DFT results

At the BEEF-vdW, with its ensemble's spread level, Mo$_2$S$_3$ (molybdenum sesquisulfide) (No. 11) shows an enthalpy of formation of -0.68 eV per atom. In the lab, it shows a formation enthalpy of -407.1 kJ/mol (monoclinic, 298 K).
At the MACE-MPA-0 (a learned potential that was trained on PBE), at its own relaxed structure and not DFT's level, hexagonal lanthanum bromide (No. 176) shows a volume of 32.4 Å3/atom. In the lab, it shows a volume of 30.98 Å³/atom (diffraction).
According to MS2, C14 TiCr2 (P63/mmc) has a magnetic moment of 0.00 μ_B/atom.
At the DFT-r2SCAN level, PdH (palladium hydride) (No. 225) shows a B$_0$ of 188 GPa. As measured, it has a bulk modulus of 187 GPa (polycrystal, X-ray diffraction in a diamond anvil cell).